We ran SCAN on NbMoNi6 (#11) (2 + 2 superlattice) and found that its near-Fermi-level density of states (DOS, window half-width ≈ 0.4 eV) is 0.679 states/eV per atom. When EuGe2 (#191) is calculated with r2SCAN (remark: doubtful), the near-Fermi-level density of states (DOS, window half-width ≈ 0.4 eV) is 0.854 states/eV per atom and the spin polarization P close to the Fermi level is 58.79 %. When ordered TiSi0.5Ge0.5 (#47) is calculated with PBE, the near-Fermi-level density of states (DOS, window half-width ≈ 0.4 eV) is 0.662 states/eV per atom. We ran PBE on NbWMo6 (#47) (2 + 2 superlattice) and found that its near-Fermi-level density of states (DOS, window half-width ≈ 0.4 eV) is 0.551 states/eV per atom. When rock-salt AlP (Fm-3m) is calculated with PBE, the near-Fermi-level density of states (DOS, window half-width ≈ 0.4 eV) is 0.312 states/eV per atom. When EuTl2 (#194) is calculated with PBEsol (remark: doubtful), the near-Fermi-level density of states (DOS, window half-width ≈ 0.4 eV) is 1.113 states/eV per atom and the spin polarization P close to the Fermi level is 73.98 %. When Yb2RbTlS2Se2 (R3m) (1 + 1 superlattice) is calculated with PBEsol+D3(BJ) (remark: doubtful), the near-Fermi-level density of states (DOS, window half-width ≈ 0.4 eV) is 0.661 states/eV per atom. When SrPdPt (#115) (2 + 2 superlattice) is calculated with LAK, the near-Fermi-level density of states (DOS, window half-width ≈ 0.4 eV) is 0.459 states/eV per atom. When Si6GeCSn4 (Pm) (1 + 1 superlattice) is calculated with PBEsol, the near-Fermi-level density of states (DOS, window half-width ≈ 0.4 eV) is 0.206 states/eV per atom. We ran PBEsol on Ga3AlN2P2 (Cm) and found that its near-Fermi-level density of states (DOS, window half-width ≈ 0.4 eV) is 0.061 states/eV per atom. We ran r2SCAN on Ti2PdZn (#123) and found that its near-Fermi-level density of states (DOS, window half-width ≈ 0.4 eV) is 1.004 states/eV per atom. When HfSTe (P3m1) is calculated with PBEsol, the near-Fermi-level density of states (DOS, window half-width ≈ 0.4 eV) is 0.232 states/eV per atom. We ran PBE on MgCu2Sn (#194) and found that its near-Fermi-level density of states (DOS, window half-width ≈ 0.4 eV) is 0.262 states/eV per atom. We ran revPBE on MoRu2Co (#187) and found that its near-Fermi-level density of states (DOS, window half-width ≈ 0.4 eV) is 1.163 states/eV per atom, its spin polarization P close to the Fermi level is -8.63 % and its largest local spin magnetic moment μ_spin is 1.589 μB. When NbSiC2 (P63mc) is calculated with revTPSS, the near-Fermi-level density of states (DOS, window half-width ≈ 0.4 eV) is 0.388 states/eV per atom. When LaThZn4 (#51) (2 + 2 superlattice) is calculated with LDA, the near-Fermi-level density of states (DOS, window half-width ≈ 0.4 eV) is 0.939 states/eV per atom. When NiAuMgZn (#123) (2 + 2 superlattice) is calculated with LDA, the near-Fermi-level density of states (DOS, window half-width ≈ 0.4 eV) is 0.419 states/eV per atom. When TiMoS4 (#187) is calculated with r2SCAN+rVV10 (remark: doubtful), the near-Fermi-level density of states (DOS, window half-width ≈ 0.4 eV) is 0.172 states/eV per atom. We ran LDA on ordered TaWSe3.5S0.5 (#8) (1 + 1 superlattice) (remark: doubtful) and found that its near-Fermi-level density of states (DOS, window half-width ≈ 0.4 eV) is 0.359 states/eV per atom. When BaAl2Ga2 (#139) (1 + 1 superlattice) is calculated with PBEsol, the near-Fermi-level density of states (DOS, window half-width ≈ 0.4 eV) is 0.299 states/eV per atom. We ran PBEsol on NbWMo2C2Si2 (#156) (1 + 1 superlattice) and found that its near-Fermi-level density of states (DOS, window half-width ≈ 0.4 eV) is 0.541 states/eV per atom. When Pd2Cu2InSnBi2 (P3m1) (2 + 2 superlattice) is calculated with r2SCAN, the near-Fermi-level density of states (DOS, window half-width ≈ 0.4 eV) is 0.364 states/eV per atom. We ran LDA on TaNbC2 (Pmm2) and found that its near-Fermi-level density of states (DOS, window half-width ≈ 0.4 eV) is 0.752 states/eV per atom. We ran PBEsol on body-centered cubic Nb and found that its near-Fermi-level density of states (DOS, window half-width ≈ 0.4 eV) is 1.347 states/eV per atom, its orientationally averaged unscreened plasma frequency is 9.434 eV and its orientation-averaged ρλ product is 3.835 10⁻¹⁶ Ω m². In experiments on it, the plasma energy is 7.91 eV (from infrared Drude fit, optical) and the product of resistivity and mean free path is 3.7 10⁻¹⁶ Ω m² (the empirical constant of Goodman and Kuhn).